Sn3S2Se (Immm) / r2SCAN meta-GGA / formation energy from the elements: -0.40 eV atom⁻¹
CuAl2BiSe2 (I-4m2) / PET-OMAD-S (machine-learned potential) / formation energy from the elements: -0.29 eV atom⁻¹
Sn₃STe₅ (No. 156) / DFT-LDA / formation energy from the elements: -0.15 eV atom⁻¹
Mo₄AlC₂As (No. 187) / r2SCAN meta-GGA / formation energy from the elements: -0.13 eV atom⁻¹
Mo₄ZnInC₂ (No. 187) / optB88-vdW (remark: doubtful: it includes the strain energy of another functional's geometry) / formation energy from the elements: -0.01 eV atom⁻¹
MoPbO2 (C2/m) / HSE06 hybrid DFT (remark: doubtful: it includes the strain energy of another functional's geometry) / formation energy from the elements: -1.18 eV atom⁻¹
platinum diarsenide (PtAs₂) (No. 15) / LAK / formation energy from the elements: -0.49 eV atom⁻¹ [measured: PtAs2 (Pa-3): formation enthalpy -175.7 kJ/mol (powder, 298 K, torsion effusion decomposition pressures)]
LiTiNO (No. 59) / BLYP / formation energy from the elements: -2.27 eV atom⁻¹
AcLaTl2SeS3 (Pm) / SG4 / formation energy from the elements: -1.41 eV atom⁻¹
Ba₂SrMg₂P₄ (No. 12) / r2SCAN meta-GGA / formation energy from the elements: -1.17 eV atom⁻¹
Co₄GaSn₃ (No. 47) / DFT (PBEsol) / formation energy from the elements: 0.01 eV atom⁻¹
Li₂YBiTe₄ (No. 10) / vdW-DF-C09 / formation energy from the elements: -0.95 eV atom⁻¹